Simulation summary

baghdadite (Ca$_3$ZrSi$_2$O$_9$); PBE0; computed min. direct gap: 7.30 eV
BaCrO4 [Pnma]; vdW-DF-cx; G (polycrystalline average): 12.6 GPa; polycrystalline Young's modulus E: 35.2 GPa; ν$_{iso}$: 0.391; elastic constant C$_{11}$: 91.3 GPa; elastic constant C$_{12}$: 47.7 GPa; elastic constant C$_{13}$: 37.1 GPa
CuSe$_3$Br [Pmna, #53]; revPBE (remark: it relaxed far from the starting structure); elastic constant C$_{33}$: 24.6 GPa; elastic constant C$_{44}$: 8.5 GPa; elastic constant C$_{66}$: 2.6 GPa
NbMn$_2$ [P6$_3$/mmc, #194]; BEEF-vdW; cell volume per atom: 13.5 Å³/atom
Zn$_3$As$_2$ [P4$_2$/nmc, #137]; OFR2; cell volume per atom: 19.9 Å³/atom [lab value: volume = 20.33 Å³/atom (diffraction)]
zinc-blende BeSe [F$\bar{4}$3m, #216], on the r2SCAN structure; G0W0@r2SCAN; computed min. direct gap: 6.06 eV [lab value: smallest direct gap = 5.5 eV (zincblende, direct gap at zone centre)]
B1 SrSe, on the r2SCAN+rVV10 structure; PBEsol with ACBN0's U's; computed energy gap: 3.59 eV [lab value: band gap = 3.81 eV (NaCl type, single crystal, 2 K, indirect, X conduction band to Γ valence band)]
CsCl-type CsBr; r2SCANh; electronic part of the relative permittivity (ε$_{el}$): 2.82 [lab value: electronic permittivity = 2.78 (square of refractive index)]
rock-salt AgCl [Fm$\bar{3}$m, #225]; rev-vdW-DF2; computed energy gap: 0.82 eV [lab value: band gap = 3.2 eV (rock-salt, 300 K, indirect)]
wulfenite (PbMoO$_4$) [I4$_1$/a, #88]; HSE06; maximum Gamma-point phonon wavenumber with the LO-TO correction: 921 1/cm
InNbO$_4$ [P2/c, #13]; revPBE+D3; lattice parameter along the a axis: 4.871 Å; b-axis lattice constant: 5.835 Å; lattice parameter c: 5.171 Å; β: 91.00 deg [lab value: a = 4.843, b = 5.771, c = 5.149 Å (powder X-ray diffraction at ambient conditions, on the paper's own axes)]
spinel CuV$_2$S$_4$; MS2; cell volume per atom: 17.2 Å³/atom
YbTe [Fm-3m]; revTPSS; elastic constant C$_{33}$: 122 GPa; elastic constant C$_{44}$: 19.6 GPa; elastic constant C$_{66}$: 19.6 GPa
PdSn2 [I41/acd]; r2SCAN+rVV10; cell volume per atom: 21.5 Å³/atom [lab value: volume = 21.37 Å³/atom (diffraction)]
Heusler LiPd$_2$Ge; SCAN; cell volume per atom: 13.4 Å³/atom
γ-CuTi-type TiAg; BEEF-vdW; heat of formation: -0.04 eV per atom [lab value: formation enthalpy = -3.199 kJ/mol, or -0.01658 eV/atom (powder, direct synthesis calorimetry)]